Computed values

1. WNbCN (space group Fdd2): GGA-PBE (remark: doubtful: it includes the strain energy of another functional's geometry) E − E(Cm ordering) 0.035 meV per atom
2. B1 GaP: PET-OMAD-S (machine-learned potential) formation energy per atom -0.1 eV per atom; vs measured: GaP (cubic, F-43m): formation enthalpy -102 kJ/mol
3. Pb2ScNbO6 (space group Pmm2): LDA cell volume per atom 13 A^3/atom
4. NbW₂RuO₈ (space group Cmmm), +1.5% axial strain in the [001] direction: PET-OMAD-S (machine-learned potential) cell volume per atom 11 A^3/atom
5. NiPd (space group P6̄m2): SCAN (remark: doubtful: the cells may be in different spin or electronic states, so their differences needn't come from the stated change) magnetic moment 0.6 Bohr magnetons per atom
6. fluorite-type CoSi₂ (space group Fm3̄m): LDA cell volume per atom 12 A^3/atom; vs measured: volume 12.87 Å³/atom (diffraction)
7. InHgEu₂ (space group Fm3̄m): LDA mean carrier speed at the Fermi energy 4.748 10⁵ m/s, maximum local spin moment 7.036 μB
8. Al₅Co₂ (space group P6₃/mmc): GGA-PBEsol cell volume per atom 13 A^3/atom; vs measured: volume 13.67 Å³/atom (diffraction)
9. AlGa₂P₃ (space group C222), under biaxial strain of -1.5% in the (010) plane: PET-OMAD-S (machine-learned potential) cell volume per atom 20 A^3/atom
10. WCoP (space group Pnma): r²SCAN longest center-to-vertex distance in the Co coordination polyhedron 2.318 Å
11. 3R-WS₂ (space group R3m), under biaxial strain of -3.6% in the (0001) plane: GFN1-xTB (tight binding) (remark: doubtful) direction-averaged hole mass mh (harmonic mean) 0.801 m_0; vs measured: WS2 (single layer, P63/mmc): hole mass 0.4 m_e (monolayer, film, 110 K, ARPES)
12. 1T-PdTe₂, at 3 gigapascals: GGA-PBEsol (remark: doubtful) mean carrier speed at the Fermi energy 6.621 10⁵ m/s